Computed values

| Formula | Space group | Case | Functional | Result | experiment |
|---|---|---|---|---|---|
| NaCaAs | Pnma | - | HSE06 | calculated band gap 1.9 eV | - |
| CsBe2As2 | I4/mmm | - | r2SCAN+rVV10 | magnetic moment 0.0 μB per atom | - |
| LaAu | Pnma | - | PBE | formation energy -0.8 eV per atom | - |
| Tl2AgSbSe3 | P2_13 | - | r2SCAN+rVV10 | bulk modulus 22 GPa | - |
| europium orthosilicate | C2/m | - | r²SCAN | volume 14 Å³ per atom | Eu2SiO4 (Pnma): volume 14.10 Å³/atom (diffraction) |
| (210) manganese antimony nitride surface | P-4m2 | - | r²SCAN | work function 4.1 eV | - |
| W2CoB2 | Immm | no spin | r²SCAN | shear modulus 228 GPa; Young's modulus 564 GPa | - |
| Mg3CdS4 | I-42m | - | HSEsol | calculated least direct gap 3.75 eV; density 2.84 g/cm³; energy above competing phases 47 meV/atom | - |
| Cs2ZrAs2 | Ibam | - | HSE06 | calculated band gap 1.2 eV | - |
| SrSnSiO5 | C2/c | - | HSE06 | calculated least direct gap 5.27 eV | - |
| CsCl-type GdRh | - | - | r²SCAN | density 10.55 g/cm³; cohesive energy 5.51 eV/atom; states at Fermi level 0.40 per eV per atom | - |
| lithium indium diselenide | P-4m2 | - | r²SCAN | magnetic moment 0.0 μB per atom | - |
| MoGaB | Pmma | - | r²SCAN | magnetic moment 0.0 μB per atom | - |
| YHf2SbO8 | P1 | - | r²SCAN | density 7.97 g/cm³; energy above competing phases 32 meV/atom; cohesive energy 6.69 eV/atom | - |
| ZrSb | P6_3/mmc | - | the RPA on formation and cohesion (on PBEsol's orbitals) | cohesive energy by the RPA 5.12 eV per atom | - |
| Fe2NiB | Pnma | - | r²SCAN | formation energy -0.1 eV per atom | - |
| ZrNbV4 | F-43m | - | PBE | volume 16 Å³ per atom | - |
| BePO3F | C2/m | - | r2SCAN+rVV10 | exfoliation energy 14.0 meV/Å² | - |
| Cs2InBi | P41 | - | r²SCAN | density 4.97 g/cm³; cohesive energy 1.93 eV/atom | - |
| LiPbAcO4 | P4/nmm | - | r²SCAN | density 7.95 g/cm³; energy above competing phases 73 meV/atom; cohesive energy 4.92 eV/atom | - |
| layered lithium niobite | - | - | HSE06 | calculated least direct gap 2.44 eV; density 5.81 g/cm³; energy above competing phases -118 meV/atom | - |
| CuTeSeBr | P21/c | - | HSE06 | calculated least direct gap 1.90 eV; calculated band gap with spin-orbit coupling 1.77 eV | - |
| AuBeAl | F-43m | - | r²SCAN | density 8.02 g/cm³; energy above competing phases 139 meV/atom; cohesive energy 3.77 eV/atom; states at Fermi level 0.34 per eV per atom | - |
| BaAg2GeS4 | I-42m | - | r²SCAN | density 4.85 g/cm³; energy above competing phases -33 meV/atom; cohesive energy 3.85 eV/atom | density 4.93 g/cm³ (tetragonal, calculated from X-ray cell) |